LDA predicts that a neutral v_O center in ZnAl2O4 spinel (28-atom supercell) has a theoretical widest gap near the Fermi level of 2.658 eV and a theoretical gap between filled and empty levels of 2.658 eV. revTPSS predicts that a neutral v_As center in Al3As2Sb in I-4m2 (54-atom supercell) has a theoretical widest gap near the Fermi level of 0.369 eV and a theoretical gap between filled and empty levels of 0.000 eV. PBE gives Ge3SiO8 in C2/m a theoretical widest gap near the Fermi level of 2.382 eV and a theoretical gap between filled and empty levels of 2.382 eV. HSE06@PBE gives a N_O center (site 3 of 8) in ordered Sn0.5Si0.5O2 in P21 (on 1 of 16 sublattice sites) (remark: doubtful) a theoretical widest gap near the Fermi level of 2.819 eV and a net spin moment of the cell of 1 μB. PBEsol predicts that a neutral Sc vacancy (site 1 of 2) in YSc2InN4 in I-4m2 (32-atom cell) (remark: doubtful: the moment doesn't fit the electron count, so bands are partly filled on this k-mesh) has a theoretical widest gap near the Fermi level of 0.829 eV and a theoretical gap between filled and empty levels of 0.000 eV. PBE predicts that a neutral Si vacancy in alpha-quartz SiO2 in P3121 (27-atom cell) has a theoretical widest gap near the Fermi level of 4.132 eV and a theoretical gap between filled and empty levels of 0.298 eV. When undoped SiO2 (quartz, P3121) is measured, the band gap is 9.0 eV (approximate). PBE gives Ga substituting for Zn (site 1 of 3) in Mg2CdZn3O6 in P3m1 (8.33% Ga) a theoretical widest gap near the Fermi level of 1.206 eV and a theoretical gap between filled and empty levels of 0.000 eV. LDA predicts that a neutral P_B center in cristobalite-like BPO4 (30-atom supercell) has a theoretical widest gap near the Fermi level of 3.706 eV and a theoretical gap between filled and empty levels of 3.706 eV. HSE06 gives a neutral Cr_Cu center in CuCrO2 in C2/m (32-atom supercell) a theoretical widest gap near the Fermi level of 1.736 eV, a theoretical gap between filled and empty levels of 1.736 eV, a net spin moment of the cell of 5 μB and a largest spin moment on one atom of 4.059 μB. Experiment gives undoped CuCrO2 (R-3m) a band gap of 3.2 eV. HSEsol predicts that a neutral Zn vacancy in smithsonite (ZnCO3) in R-3c (40-atom cell) has a theoretical widest gap near the Fermi level of 5.289 eV, a theoretical gap between filled and empty levels of 0.000 eV, a net spin moment of the cell of 1.994 μB and a largest spin moment on one atom of 0.134 μB. r2SCAN predicts that Ga substituting for Zr in cubic BaZrO3 in Pm-3m (1 in 8) has a theoretical widest gap near the Fermi level of 3.862 eV and a theoretical gap between filled and empty levels of 0.000 eV. Experimentally, undoped BaZrO3 (Pm-3m) has a band gap of 4.97 eV (powder, 295 K, diffuse reflectance). PBE predicts that a neutral v_Nb center in BNbO4 in I41/amd (36-atom supercell) has a theoretical widest gap near the Fermi level of 1.703 eV and a theoretical gap between filled and empty levels of 0.000 eV. PBE gives KMgScN2 in P-4m2 a theoretical widest gap near the Fermi level of 1.589 eV and a theoretical gap between filled and empty levels of 1.589 eV. HSE06@PBE predicts that HfSnGe2O8 in C222 has a theoretical widest gap near the Fermi level of 3.501 eV and a theoretical gap between filled and empty levels of 3.501 eV. AM05 predicts that a Sn_In center in ordered Sc0.5In0.25Al0.25N in P2/m (on 1 of 4 sublattice sites) has a theoretical widest gap near the Fermi level of 1.347 eV and a theoretical gap between filled and empty levels of 0.000 eV. PBE predicts that an As_O center (next to 2 Nb and 1 Ta) in TaNbO5 in Pmn21 (on 1 of 20 sublattice sites) (remark: doubtful: the moment doesn't fit the electron count, so bands are partly filled on this k-mesh) has a theoretical widest gap near the Fermi level of 1.413 eV and a theoretical gap between filled and empty levels of 0.000 eV. PBE gives MgPb2SSe2 in P-3m1 a theoretical widest gap near the Fermi level of 0.615 eV and a theoretical gap between filled and empty levels of 0.615 eV. PBE gives O3-NaCoO2 in R-3m a theoretical widest gap near the Fermi level of 0.963 eV and a theoretical gap between filled and empty levels of 0.963 eV. PBE gives ordered Sc0.125Al0.875N in Cm a theoretical widest gap near the Fermi level of 4.008 eV and a theoretical gap between filled and empty levels of 4.008 eV. PBEsol gives a S_N center (next to 3 Ga and 3 Y) in YScGaN3 in P3m1 ((0001)-oriented, in-plane biaxial strain of -3%, 1 of 12 sites doped) a theoretical widest gap near the Fermi level of 0.385 eV and a theoretical gap between filled and empty levels of 0.000 eV. LDA predicts that a neutral C vacancy (4-fold site) in SbVC2 in R3m (28-atom cell) has a theoretical widest gap near the Fermi level of 0.243 eV and a theoretical gap between filled and empty levels of 0.000 eV. PBEsol0 gives tetragonal PbTiO3 in P4mm a theoretical widest gap near the Fermi level of 3.605 eV and a theoretical gap between filled and empty levels of 3.605 eV. LAK gives a Hg_Na center in ordered Na0.25Li0.75H in Pm-3m (on 1 of 8 sublattice sites) a theoretical widest gap near the Fermi level of 2.364 eV and a theoretical gap between filled and empty levels of 0.627 eV. r2SCAN+rVV10 gives a neutral v_Ca center in ordered Sr0.5Ca0.5CO3 in Pmc21 (40-atom supercell) a theoretical widest gap near the Fermi level of 5.652 eV and a theoretical gap between filled and empty levels of 0.000 eV.